Calculated properties

- trigonal LiYTe₂ (space group P3̄m1): PBEsol on HSE06 bands + spin-orbit coupling spherically averaged electron mobility μn (300 K) 45.02 cm²/Vs, electron mobility in the ab plane at 300 K 54.76 cm²/Vs, electron mobility μe in the c direction at 300 K 25.53 cm²/Vs, p-type carrier mobility at 300 K (orientational average) 80.83 cm²/Vs, hole mobility perpendicular to the c axis at 300 K 108.1 cm²/Vs, hole mobility along the c axis at 300 K 26.38 cm²/Vs
- tetragonal LaNb₂Ru₃ (space group P4/mmm): r2SCAN meta-GGA lowest optical phonon frequency at Γ (imaginary shown as negative) 59.08 1/cm
- rhombohedral Re₂GaC (space group R3m): optB86b-vdW formation energy from the elements 0.33 eV/atom
- monoclinic ordered InP₀.₅Sb₀.₅ (space group Cm): r2SCAN meta-GGA formation energy from the elements -0.27 eV/atom
- orthorhombic B₃AlP₃As (space group Amm2), under 4.5 GPa pressure: DFT (PBEsol) (remark: without LO-TO splitting) highest-frequency Γ mode without LO–TO splitting 706 1/cm
- orthorhombic BaMg₂O₃ (space group Immm), (100)-plane biaxial strain: +1.6%: DFT (PBEsol) (remark: without LO-TO splitting) highest-frequency Γ mode without LO–TO splitting 490 1/cm
- tetragonal LaCaSi₄ (space group I4̄m2): DFT (PBEsol) calculated E_gap 0.00 eV
- tetragonal Fr₂ZnF₄ (space group I4/mmm): PET-MAD-S 1.6 (machine-learned potential) polycrystalline shear modulus in the Voigt-Reuss-Hill approximation 15.47 GPa, Young's modulus E in the Hill approximation 40.17 GPa, C11 63.97 GPa, C12 28.33 GPa, C13 19.92 GPa, C33 42.98 GPa
- orthorhombic arsenious sulfide (space group Pnma): optB88-vdW volume 22.3 Å3/atom; vs expt.: As2S3 (P21/c): volume 23.14 Å³/atom (diffraction)
- rhombohedral ordered Ba₂Si₀.₅Ge₀.₅ (space group R3̄m): r2SCAN meta-GGA polycrystalline shear modulus in the Voigt-Reuss-Hill approximation 11.67 GPa, Young's modulus E in the Hill approximation 29.85 GPa, C11 37.16 GPa, C12 13.14 GPa, C13 17.17 GPa
- trigonal Zr₃TeSe₅ (space group P31m): rVV10 formation energy from the elements -1.23 eV/atom
- rhombohedral MgGa₂HfO₆ (space group R3), -1.2% axial strain in the [112̄0] direction: HSE06 hybrid DFT calculated minimum direct band gap 5.470 eV
- tetragonal Cu₈Ga (space group I4/mmm), cell parameters taken from Pd₈Ga: HSE06 hybrid DFT calculated E_gap 0.00 eV
- trigonal MgSnTeO₆ (space group P312): r2SCAN meta-GGA total (electronic + ionic) dielectric constant 9.8
- monoclinic AuBS₂ (space group P2₁): GW (G0W0 from HSE06) calculated E_gap 1.78 eV
- rhombohedral ordered In₀.₃₇₅Ga₀.₃₇₅Al₀.₂₅As (space group R3m): PET-OMAD-S (machine-learned potential) polycrystalline shear modulus in the Voigt-Reuss-Hill approximation 30.12 GPa, Young's modulus E in the Hill approximation 77.28 GPa, C11 104.9 GPa, C12 39.18 GPa, C13 32.08 GPa, C33 117.5 GPa
- trigonal Ga₂AlN₃ (space group P3m1), +3% axial strain in the [0001] direction: PET-MAD-S 1.6+D3(BJ) (machine-learned potential) strain energy per atom 11.94 meV/atom, uniaxial stress (tension positive) 11.64 GPa
- orthorhombic SrAg₂GeS₄ (space group I222): DFT (PBEsol) (remark: doubtful: the gap is so narrow that the bands may be inverted) electron effective mass 0.24 m_e
- monoclinic Rb₂BaThTe₄ (space group P2/m): DFT (PBEsol) shear sound speed (polycrystalline) 1.580 km/s, Debye temperature from elastic constants 151.4 K
- Bi5SbWO12 (space group P1), +1.5% biaxial strain in the (010) plane: DFT (PBEsol) strain energy per atom 2.719 meV/atom, ⟨σ∥⟩ (tension positive) 1.878 GPa
- β-YPS (space group C2/m), (001)-plane biaxial strain: +2%: MACE-MPA-0 (machine-learned potential) volume 13.7 Å3/atom; vs expt.: unstrained Y2Si2O7 (C2/m): volume 12.91 Å³/atom (100 K, diffraction)
- rhombohedral RuCo₂Ni₂ (space group R3̄m), (0001)-plane biaxial strain: +0.8%: r2SCAN meta-GGA calculated E_gap 0.00 eV
- cubic MnIrCoGe (space group F4̄3m): HSE06 hybrid DFT net spin moment 1.29 μB per atom
- monoclinic Al₂Ir (space group C2/m): HSE06 hybrid DFT (remark: doubtful: it includes the strain energy of another functional's geometry) formation energy from the elements -0.67 eV/atom